Simulation summary

crystal & space group & theory & remark & average volume per atom [Å³ per atom] & expt. \\
\hline
HgCu2GeSSe3 & Cm & PET-OMAD-S (machine-learned potential) & - & 21.8 & - \\
Sn2ZnPdSr & P4/nmm & GGA-PBEsol & - & 23.1 & - \\
Sr2ScAg4Ge3 & P-4m2 & PET-MAD-S 1.6 (machine-learned potential) & - & 22.3 & - \\
CuYOSe & P4/nmm & GGA-PBEsol & - & 15.8 & - \\
NiCo3Rh2 & C2/m & GGA-PBEsol & - & 11.6 & - \\
GaN & P-6m2 & rev-vdW-DF2 & - & 13.7 & GaN (P63mc): volume = 11.52 Å³/atom (diffraction) \\
Cu3FeZr4 & P4/mmm & EAM (force field) & - & 16.1 & - \\
TlMnSbI6 & P312 & HSE06 hybrid DFT & - & 43.8 & - \\
MgHg2Te3 & Cc & r2SCAN meta-GGA & - & 34.9 & - \\
Ti3Ir2CoGa2Al & Amm2 & MACE-MPA-0 (machine-learned potential) & - & 14.7 & - \\
Mg3ZnGe2O8 & R-3m & rigid-ion Morse (force field) & - & 10.3 & - \\
Au2Rb4O & C2/m & GGA-PBEsol & - & 31.9 & - \\
YScAuAg & F-43m & GGA-PBEsol & - & 20.9 & - \\
AlCo3Zr2 & P6_3/mmc & PET-OMat-S (machine-learned potential) & - & 14.4 & - \\
TaHf3S2Te5Se & Pm & rVV10 & - & 27.9 & - \\
Zn2SnGeN4 & Pmn21 & PET-OMAD-S (machine-learned potential) & - & 12.3 & - \\
Ba2MgAu & P4/mmm & r2SCAN+SOC & - & 36.3 & - \\
HfNAt & Pmmn & rVV10 & - & 25.4 & - \\
GaInIr2 & P4/mmm & r2SCAN meta-GGA & - & 15.3 & - \\
AlAgCo2 & P-6m2 & GGA-PBEsol & - & 12.7 & - \\
Lu4AgLi3Te8 & P-3m1 & SCAN+rVV10 & - & 27.2 & - \\
Pd4CuAgSn8 & C2/m & GGA-PBEsol & - & 21.0 & - \\
FeTa3 & Pm-3n & GGA-PBEsol & - & 15.8 & - \\
Sn6GaIn8 & R-3 & r2SCAN meta-GGA & doubtful: it relaxed to a cell whose proportions differ from the given one's by over 8% & 27.5 & - \\